Computed values

Mn2AsPSe8 (space group P-1); r2SCAN; density of states within about 0.4 eV of the Fermi level 0.281 states/eV per atom; spin polarisation near the Fermi level 9.37 %; largest spin moment on one atom 3.094 μB
SrCuIn (space group C2/m); SG4; density of states within about 0.2 eV of the Fermi level 0.532 states/eV per atom
Ti2FeIr2PdAl2 (space group P-4m2); r2SCAN+SOC; density of states within about 0.2 eV of the Fermi level 0.434 states/eV per atom; largest spin moment on one atom 1.591 μB; largest orbital moment on one atom, in size 0.013 μB
NaSbTe2 (space group R3m); PET-OMat-S (machine-learned potential); volume 32.9 Å³ per atom
InGaAlPTe3 (space group Cm); r2SCANh; volume 29.5 Å³ per atom
TeSO6 (space group R-3); LDA (remark: without LO-TO splitting); highest zone-center phonon frequency 809 cm⁻¹
W2Re2TeSSe6 (space group Pm); rVV10; density of states within about 0.4 eV of the Fermi level 0.397 states/eV per atom; shear modulus (Hill average) 26.91 GPa; Young's modulus (Hill average) 67.39 GPa; highest zone-centre vibration of the computed cell 363.2 cm⁻¹; Poisson's ratio (Hill average) 0.252
zinc-blende InSb (space group F-43m); HSE06; volume 35.0 Å³ per atom [expt.: volume = 33.85 Å³/atom (diffraction)]
Ca2Ni3As (space group R-3m), on the lattice of Ca2Rh3As; SevenNet-l3i5 (machine-learned potential); lowest optical phonon at the zone centre (negative if imaginary) -46.23 cm⁻¹
intermetallic Co4Ni5PtCu2 (space group I4/mmm); r2SCAN; volume 11.2 Å³ per atom
HfNb2Al (space group P4/mmm); PET-OMAD-S (machine-learned potential); elastic constant C44 57.04 GPa; Poisson's ratio (Hill average) 0.318
InSbTe2 (space group C2/m); GAM; calculated band gap 0.00 eV
KNaYScTe4 (space group P2/m); PBEsol+D3(BJ)-ATM; hole mass (harmonic mean over directions) 0.273 m_e; shear modulus (Hill average) 21.51 GPa; Young's modulus (Hill average) 53.94 GPa; highest zone-centre vibration of the computed cell 224.5 cm⁻¹; energy of mixing from K2YScTe4 and Na2YScTe4 in the P2/m structure 23.97 meV/atom; Poisson's ratio (Hill average) 0.254
SrGaInS4 (space group P4/nbm); AM05 (remark: doubtful: it includes the strain energy of another functional's geometry); formation energy -1.01 eV per atom
strontium magnesium lead telluride (Sr2MgPbTe4) (space group P2/m); r2SCAN; hole mass (harmonic mean over directions) 1.022 m_e
Zn3HgS3Se (space group Pm); r2SCAN; hole mass (harmonic mean over directions) 0.358 m_e; highest zone-centre vibration of the computed cell 312.8 cm⁻¹
intermetallic SrPt2Hg3 (space group P6/mmm), shear strain of +2.25% between the [0001] and [11-20] directions; MS-B86bl; density of states within about 0.2 eV of the Fermi level 0.393 states/eV per atom; energy relative to the unstrained cell 1.372 meV/atom; shear stress 0.851 GPa
hexagonal Mg3BN3, biaxial ε∥ = -1.5%, (0001) plane; r2SCAN+rVV10; energy relative to the unstrained cell 4.489 meV/atom; mean in-plane stress, positive in tension -3.820 GPa
In (space group I4/mmm), +2% uniaxial strain along [001]; r2SCAN; calculated band gap 0.00 eV [expt.: unstrained In (I4/mmm): band gap = 0 eV (a metal, no gap)]
intermetallic BaMg2Zn2 (space group Cmmm); LDA (remark: doubtful); density of states within about 0.2 eV of the Fermi level 0.605 states/eV per atom
Al2PBi (space group I-42d), +1.5% uniaxial strain parallel to [001]; r2SCAN; energy relative to the unstrained cell 1.189 meV/atom; uniaxial stress, positive in tension 1.013 GPa
intermetallic IrPdCuGa (space group F-43m), at a pressure of 5 GPa; optB88-vdW (remark: without LO-TO splitting); highest zone-center phonon frequency 219 cm⁻¹
Ag6Au2Te3Se (space group R3); mBEEF; hole mass (harmonic mean over directions) 0.871 m_e
K2PBr5 (space group C2); HSE06; calculated band gap 2.90 eV
MgCd2ZnSO3 (space group Pm); HSE06; density 5.178 g/cm³; mean distance to the nearest neighbour 2.078 Å; lattice constant a 5.644 Å; lattice constant b 3.592 Å; lattice constant c 6.243 Å; β of the conventional cell 91.20 °
ordered PtSi0.75Ge0.25 (space group Pm), -1% uniaxial strain parallel to [001]; r2SCAN; lattice constant a 5.678 Å; lattice constant b 3.642 Å; lattice constant c 5.948 Å; density 12.65 g/cm³; mean distance to the nearest neighbour 2.423 Å; shortest distance from Pt to its first shell of neighbours 2.399 Å
Ga2At3 (space group I41/amd), under biaxial strain of +1.5% in the (110) plane, other dimensions fixed; LDA (remark: doubtful); density of states within about 0.2 eV of the Fermi level 0.147 states/eV per atom
intermetallic Zn3Ga (space group P-1); HISS; volume 15.8 Å³ per atom
Hf2SeS3 (space group P-3m1); r2SCAN+D3(BJ); density 6.363 g/cm³; mean distance to the nearest neighbour 2.562 Å; lattice constant a 7.316 Å; lattice constant c 5.991 Å; mean distance from S to its 3 nearest neighbours 2.544 Å; mean distance from Se to its 3 nearest neighbours 2.657 Å
lithium tin nitride (Li2SnN2) (space group P-3m1); r2SCAN; static dielectric constant 16.1
Cs2AgAlCl6 (space group Fm-3m), on the lattice of Cs2KAlCl6; HSE06; calculated band gap 3.70 eV
Ru2TiCN2 (space group I4/mmm); r2SCAN; density 8.131 g/cm³; mean distance to the nearest neighbour 2.074 Å; lattice constant a 3.064 Å; lattice constant c 12.62 Å; mean distance from the Ru site to its 6 nearest neighbours 2.139 Å